Compound; Symmetry; Theory; Remark; Result; experimental value
KCuNi2S4; I-4m2; r2SCAN; -; "largest atomic moment 0.96 μB; magnetisation 0.00 T; size of the spin polarisation at Fermi level 0.0 %; lead of parallel spins over the best other order -54 meV per magnetic atom"; -
Rb2HgNiCl6; R-3m; r2SCAN+rVV10; -; "largest atomic moment 1.61 μB; magnetisation 0.00 T; lead of parallel spins over the best other order -17 meV per magnetic atom"; -
FeNiSb2; Pmma; r2SCAN; -; "largest atomic moment 2.41 μB; magnetisation 0.00 T; size of the spin polarisation at Fermi level 0.0 %; lead of parallel spins over the best other order -79 meV per magnetic atom"; -
Ni3V2O8; R-3m; r2SCAN+rVV10; -; "largest atomic moment 1.61 μB; magnetisation 0.17 T; lead of parallel spins over the best other order -3 meV per magnetic atom"; Ni3V2O8 (Cmce): ordered moment = 2.28 μB (single crystal, for Ni, 0.1 K, single-crystal neutron diffraction)
Cs2Co2O5; R-3m; HSE06; -; "largest atomic moment 2.86 μB; magnetisation 0.00 T; lead of parallel spins over the best other order -364 meV per magnetic atom"; -
YMn6Sn4Ge2; P6/mmm; r2SCAN; -; "largest atomic moment 3.58 μB; size of the spin polarisation at Fermi level 51 %"; ordered moment = 2.19 μB (hexagonal, Ge on 2c, single crystal, for Mn, 1.5 K, single-crystal neutron diffraction)
KBaMnO3; P2_1/m; r2SCAN+U; -; "largest atomic moment 3.22 μB; magnetisation 0.00 T; lead of parallel spins over the best other order -3 meV per magnetic atom"; -
FeCrO3; R3c; r2SCAN+U; -; "largest atomic moment 3.89 μB; magnetisation 0.00 T; lead of parallel spins over the best other order -140.2 meV per magnetic atom"; -
CsMoCl4; Cmcm; r2SCAN+rVV10; -; "largest atomic moment 1.96 μB; magnetisation 0.00 T; lead of parallel spins over the best other order -88 meV per magnetic atom"; -
BaMnFe3O7; P3; r2SCAN+U; -; "largest atomic moment 3.95 μB; magnetisation 0.07 T; lead of parallel spins over the best other order -212 meV per magnetic atom"; -
Sr4Ni3O9; C2; r2SCAN; -; "largest atomic moment 1.60 μB; magnetisation 0.00 T; lead of parallel spins over the best other order -1 meV per magnetic atom"; -
Mn3NiBi3; R3m; r2SCAN; -; "largest atomic moment 4.15 μB; magnetisation 0.92 T; size of the spin polarisation at Fermi level 63 %; lead of parallel spins over the best other order 60 meV per magnetic atom"; -
NiSeO3·H2O; Ama2; r2SCAN+U; -; "largest atomic moment 1.71 μB; magnetisation 0.00 T; lead of parallel spins over the best other order -8 meV per magnetic atom"; -
Mn2Ni3P3; I4/mmm; r2SCAN; -; "largest atomic moment 3.42 μB; magnetisation 0.00 T; size of the spin polarisation at Fermi level 12 %; lead of parallel spins over the best other order -172 meV per magnetic atom"; -
NbRu3Sn2; P-3m1; PBE; -; "largest atomic moment 0.17 μB; magnetisation 0.06 T; size of the spin polarisation at Fermi level 18 %; lead of parallel spins over the best other order 1 meV per magnetic atom"; -
Rb3IrO4; Pmn21; PBE; -; "largest atomic moment 0.65 μB; magnetisation 0.00 T; lead of parallel spins over the best other order -3 meV per magnetic atom"; -
Mn4PdZn; P4/mmm; r2SCAN; -; "largest atomic moment 3.87 μB; magnetisation 0.00 T; size of the spin polarisation at Fermi level 0.0 %; lead of parallel spins over the best other order -252 meV per magnetic atom"; -
CrMnBe4; F-43m; r2SCAN; -; "largest atomic moment 2.69 μB; magnetisation 0.17 T; size of the spin polarisation at Fermi level 46 %"; -
TiCl3; P6_3/m; PBE; -; "largest atomic moment 0.54 μB; magnetisation 0.00 T; lead of parallel spins over the best other order -7 meV per magnetic atom"; -
Mn2O3; R-3; PBE; -; "largest atomic moment 3.67 μB; magnetisation 0.00 T; lead of parallel spins over the best other order -154 meV per magnetic atom"; Mn2O3 (Pbca): ordered moment = 3.5 μB (for Mn, 2 K, neutron powder diffraction)
V2O3F; Cmcm; r2SCAN+U; -; "largest atomic moment 1.45 μB; magnetisation 0.00 T; lead of parallel spins over the best other order -2 meV per magnetic atom"; -
(H3O)CoF3; R3c; r2SCAN; -; "largest atomic moment 2.61 μB; magnetisation 0.00 T; lead of parallel spins over the best other order -49 meV per magnetic atom"; -
CrCl; Fm-3m; r2SCAN+U; -; "largest atomic moment 4.22 μB; magnetisation 0.00 T; size of the spin polarisation at Fermi level 0.0 %; lead of parallel spins over the best other order -59 meV per magnetic atom"; -
U2PdSb4; P-4m2; r2SCAN+rVV10; -; "largest atomic moment 2.36 μB; magnetisation 0.00 T; size of the spin polarisation at Fermi level 0.0 %; lead of parallel spins over the best other order -42 meV per magnetic atom"; -
EuMgF4; Cmcm; r2SCAN; the magnetic order is undecided; "largest atomic moment 6.80 μB; magnetisation 1.01 T; lead of parallel spins over the best other order 0.0 meV per magnetic atom"; -
NiTi2S4; C2/m; r2SCAN; -; "largest atomic moment 0.85 μB; magnetisation 0.02 T; size of the spin polarisation at Fermi level 55 %"; -
CuTeCl6; C2; r2SCAN; -; "largest atomic moment 0.58 μB; magnetisation 0.00 T; lead of parallel spins over the best other order -1 meV per magnetic atom"; -
Cs2MgCrH6; P-3m1; r2SCAN; -; "largest atomic moment 1.48 μB; magnetisation 0.00 T; lead of parallel spins over the best other order -3 meV per magnetic atom"; -
GdRu2Si2; I4/mmm; r2SCAN+rVV10; -; "largest atomic moment 7.10 μB; magnetisation 1.01 T; size of the spin polarisation at Fermi level 13 %; lead of parallel spins over the best other order 6 meV per magnetic atom"; ordered moment = 6.98 μB (for Gd, at 5 K, by neutron diffraction, on a powder), saturation moment per atom = 1.4 μB (ThCr2Si2-type tetragonal, forced ferromagnetic, single crystal, 5 K, magnetization)
CrTcI6; P42/m; r2SCAN+rVV10; -; "largest atomic moment 3.10 μB; magnetisation 0.04 T; lead of parallel spins over the best other order -15 meV per magnetic atom"; -
Rb2MnCl6; Fm-3m; r2SCAN+rVV10; -; "largest atomic moment 2.91 μB; magnetisation 0.00 T; lead of parallel spins over the best other order -4 meV per magnetic atom"; -
UNiSi; Pnma; r2SCAN; -; "largest atomic moment 2.08 μB; magnetisation 0.00 T; size of the spin polarisation at Fermi level 0.0 %; lead of parallel spins over the best other order -7 meV per magnetic atom"; -